Calculated properties

[PET-OMat-S (machine-learned potential)] Ti2Sb2TeSe (space group Imm2): cell volume per atom = 22.4 Å^3/atom
[PBEsol] Al5NPAs3 (space group Imm2): cell volume per atom = 19.2 Å^3/atom
[r2SCAN] Sn3PdSr (space group I4mm): cell volume per atom = 26.3 Å^3/atom; vs expt.: volume = 25.77 Å³/atom (diffraction)
[PET-OMat-S (machine-learned potential)] ZnNiC4N4 (space group P42/mcm): cell volume per atom = 18.2 Å^3/atom